Within PBEsol+D3, B3 magnesium oxide (on the lattice of ZnO) is found to have a calculated band gap of 3.6 eV. In experiments on unstrained MgO (phase not stated), the band gap is 7.8 eV (bulk value, approximate). rocksalt lead selenide (space group Fm3̄m, #225) was studied in GW (G₀W₀@PBE), where its calculated band gap equals 0.6 eV. Experimentally, PbSe (Fm-3m) has a band gap of 0.27 eV (cubic, 300 K). Within PBEsol, layered perovskite KLaTiO₄ (-1.6% biaxial strain in the (001) plane) is found to have a calculated band gap of 2.5 eV. In experiments on unstrained KLaTiO4 (P4/nmm), the band gap is 4.09 eV (powder). Within PBE, ordered AlP₀.₅As₀.₅ (space group R3m, #160) (at 1 GPa) is found to have a calculated band gap of 1.4 eV. Within GW (G₀W₀@PBE), GeSi2O6 (space group C222) (at 12 GPa) is found to have a calculated band gap of 7.9 eV. CaZnO2 (space group R-3m) (at 12 GPa) was studied in HSEsol, where its calculated band gap equals 5.0 eV. Within HSE06@PBE, tantalum pentoxide (space group Cmmm, #65) (+1% biaxial strain in the (100) plane, other dimensions held) is found to have a calculated band gap of 4.0 eV. Experimentally, unstrained Ta2O5 (Amm2) has a band gap of 4.0 eV (powder, diffuse reflectance). Within PW91, titanium (space group P6/mmm, #191) is found to have a calculated band gap of 0.0 eV. In the lab, Ti (P63/mmc) shows a band gap of 0 eV (a metal, no gap). aluminum antimonate (space group P3₁21, #152) (+3% biaxial strain in the (0001) plane) was studied in HSE06@PBE, where its calculated band gap equals 4.4 eV. MoReS₄ (space group P6̄m2, #187) (at 1.5 GPa) was studied in optB88-vdW, where its calculated band gap equals 0.0 eV. Within SCAN, Fe₆CoPd (space group Amm2, #38) is found to have a calculated band gap of 0.0 eV. Within PBEsol, Co3Cu3Cd2N2 (space group P-4m2) (+1.6% biaxial strain in the (001) plane) is found to have a calculated band gap of 0.0 eV. Within HSE06, SnHgZnTe₃ (space group P3m1, #156) is found to have a calculated band gap of 0.9 eV. Within HSE06@PBE, a 2D slab of ordered W₀.₅Mo₀.₅S₂ (+1% biaxial strain in its plane) is found to have a calculated band gap of 2.1 eV. Within HSE06@PBE, PbSrHf₂O₆ (space group P4/mmm, #123) (at 3 GPa) is found to have a calculated band gap of 4.7 eV. heptascandium decachloride (space group C2/m, #12) (-1.5% biaxial strain in the (001) plane) was studied in LDA, where its calculated band gap equals 0.0 eV.